First-principles data

Formula & Space group & Theory & Remark & Result & experiment \\
\hline
MgZn$_3$Se$_4$ & P$\bar{4}$3m & PBEsol & - & elastic constant C44 32.55 GPa; Poisson's ratio (Hill average) 0.327; longitudinal speed of sound in a polycrystal 4.380 km/s; transverse speed of sound in a polycrystal 2.221 km/s; elastic Debye temperature 259.8 K & - \\
LaRuGe$_2$ & R$\bar{3}$m & HSE06 & - & elastic constant C44 62.91 GPa & - \\
Sn$_5$SSe$_4$ & I4/mmm & SevenNet-l3i5 (machine-learned potential) & - & elastic constant C44 10.71 GPa; Poisson's ratio (Hill average) 0.317; longitudinal speed of sound in a polycrystal 3.672 km/s; transverse speed of sound in a polycrystal 1.899 km/s; elastic Debye temperature 210.4 K & - \\
CdSnSb2 & I-42d & PBEsol & - & elastic constant C44 24.78 GPa; Poisson's ratio (Hill average) 0.311; longitudinal speed of sound in a polycrystal 3.435 km/s; transverse speed of sound in a polycrystal 1.800 km/s; elastic Debye temperature 184.5 K & - \\
Ti$_2$RuRh & Fm$\bar{3}$m & PBEsol & - & elastic constant C44 83.73 GPa; Poisson's ratio (Hill average) 0.356; longitudinal speed of sound in a polycrystal 6.004 km/s; transverse speed of sound in a polycrystal 2.838 km/s; elastic Debye temperature 392.2 K & - \\
Ge$_4$SeTe$_3$ & P4/mmm & PET-OMAD-S (machine-learned potential) & - & elastic constant C44 15.54 GPa; Poisson's ratio (Hill average) 0.276; longitudinal speed of sound in a polycrystal 3.968 km/s; transverse speed of sound in a polycrystal 2.208 km/s; elastic Debye temperature 251.3 K & - \\
BaHfSb$_2$ & R$\bar{3}$m & SevenNet-0 (machine-learned potential) & - & elastic constant C44 25.54 GPa; Poisson's ratio (Hill average) 0.359; longitudinal speed of sound in a polycrystal 3.171 km/s; transverse speed of sound in a polycrystal 1.486 km/s; elastic Debye temperature 155.4 K & - \\
AgCuF6 & R-3 & PBEsol & - & elastic constant C44 33.47 GPa; largest spin moment on one atom 0.613 μB; Poisson's ratio (Hill average) 0.149; longitudinal speed of sound in a polycrystal 3.543 km/s; transverse speed of sound in a polycrystal 2.275 km/s; elastic Debye temperature 313.0 K & - \\
BeZn$_4$S$_4$Te & R3m & PET-MAD-S 1.6 (machine-learned potential) & - & elastic constant C44 29.96 GPa; Poisson's ratio (Hill average) 0.294; longitudinal speed of sound in a polycrystal 5.167 km/s; transverse speed of sound in a polycrystal 2.792 km/s; elastic Debye temperature 340.7 K & - \\
Cd$_2$HgS$_2$Te & P3m1 & Stillinger-Weber (force field) & - & elastic constant C44 24.01 GPa; Poisson's ratio (Hill average) 0.298; longitudinal speed of sound in a polycrystal 3.769 km/s; transverse speed of sound in a polycrystal 2.021 km/s; elastic Debye temperature 222.4 K & - \\
Ba$_2$ScNaO$_4$ & P4/mmm & MACE-MPA-0 (machine-learned potential) & - & elastic constant C44 10.08 GPa; Poisson's ratio (Hill average) 0.325 & - \\
Ba$_2$SrAs$_2$ & P$\bar{3}$m1 & PET-MAD-S 1.6 (machine-learned potential) & - & elastic constant C44 22.20 GPa; Poisson's ratio (Hill average) 0.304; longitudinal speed of sound in a polycrystal 3.449 km/s; transverse speed of sound in a polycrystal 1.829 km/s; elastic Debye temperature 183.1 K & - \\
MgCd$_3$S$_2$Te$_2$ & P3m1 & PBEsol & - & elastic constant C44 11.70 GPa; Poisson's ratio (Hill average) 0.366; longitudinal speed of sound in a polycrystal 3.659 km/s; transverse speed of sound in a polycrystal 1.682 km/s; elastic Debye temperature 184.0 K & - \\
La2FeNiO6 & R-3 & r2SCAN & doubtful & elastic constant C44 68.80 GPa; Poisson's ratio (Hill average) 0.331; longitudinal speed of sound in a polycrystal 6.271 km/s; transverse speed of sound in a polycrystal 3.154 km/s; elastic Debye temperature 464.4 K & - \\
Sr$_3$TiAl$_2$O$_9$ & P$\bar{3}$m1 & MACE-MPA-0 (machine-learned potential) & - & elastic constant C44 78.53 GPa; Poisson's ratio (Hill average) 0.290; longitudinal speed of sound in a polycrystal 7.336 km/s; transverse speed of sound in a polycrystal 3.991 km/s; elastic Debye temperature 584.6 K & - \\
In4P3Sb & I-42m & GFN1-xTB (tight binding) & - & elastic constant C44 21.87 GPa; Poisson's ratio (Hill average) 0.372; Vickers hardness (empirical estimate) 2.666 GPa; longitudinal speed of sound in a polycrystal 4.172 km/s; transverse speed of sound in a polycrystal 1.884 km/s; elastic Debye temperature 208.0 K & - \\
SnSi7 & R3 & PBEsol & - & elastic constant C44 57.17 GPa; Poisson's ratio (Hill average) 0.223; Vickers hardness (empirical estimate) 7.886 GPa; longitudinal speed of sound in a polycrystal 6.567 km/s; transverse speed of sound in a polycrystal 3.922 km/s; elastic Debye temperature 482.0 K & - \\
B2 RuAl & Pm-3m & PBEsol & - & elastic constant C44 137.0 GPa; Poisson's ratio (Hill average) 0.278; longitudinal speed of sound in a polycrystal 6.822 km/s; transverse speed of sound in a polycrystal 3.786 km/s; elastic Debye temperature 531.5 K & Poisson's ratio 0.28 (polycrystal, experimental column of Table 8) \\
TiIr$_2$In & P4/mmm & PET-OMat-S (machine-learned potential) & - & elastic constant C44 82.22 GPa; Poisson's ratio (Hill average) 0.324; longitudinal speed of sound in a polycrystal 4.620 km/s; transverse speed of sound in a polycrystal 2.357 km/s; elastic Debye temperature 311.1 K & - \\
Li$_4$Se$_3$S & P3m1 & MACE-MPA-0 (machine-learned potential) & - & elastic constant C44 5.69 GPa; Poisson's ratio (Hill average) 0.357; longitudinal speed of sound in a polycrystal 3.400 km/s; transverse speed of sound in a polycrystal 1.604 km/s; elastic Debye temperature 201.2 K & - \\
Ca$_3$Al$_2$Se$_6$ & R3 & PBEsol & - & elastic constant C44 10.99 GPa; highest zone-centre vibration of the computed cell 405.1 cm⁻¹; Poisson's ratio (Hill average) 0.300; longitudinal speed of sound in a polycrystal 3.274 km/s; transverse speed of sound in a polycrystal 1.751 km/s; elastic Debye temperature 192.6 K & - \\
CuMgAs & P6$_3$mc & HSEsol & - & elastic constant C44 11.48 GPa; Poisson's ratio (Hill average) 0.302 & - \\
RuPtGaAl & F-43m & PBEsol & - & elastic constant C44 101.6 GPa; Drude plasma energy (mean over directions) 4.617 eV; resistivity times mean free path, ρλ (mean over directions) 16.58 10⁻¹⁶ Ω m²; Poisson's ratio (Hill average) 0.354; longitudinal speed of sound in a polycrystal 5.112 km/s; transverse speed of sound in a polycrystal 2.431 km/s & - \\
Ti$_6$CN$_5$ & R32 & PET-OMat-S (machine-learned potential) & - & elastic constant C44 81.92 GPa; Poisson's ratio (Hill average) 0.256; longitudinal speed of sound in a polycrystal 9.249 km/s; transverse speed of sound in a polycrystal 5.299 km/s; elastic Debye temperature 813.8 K & - \\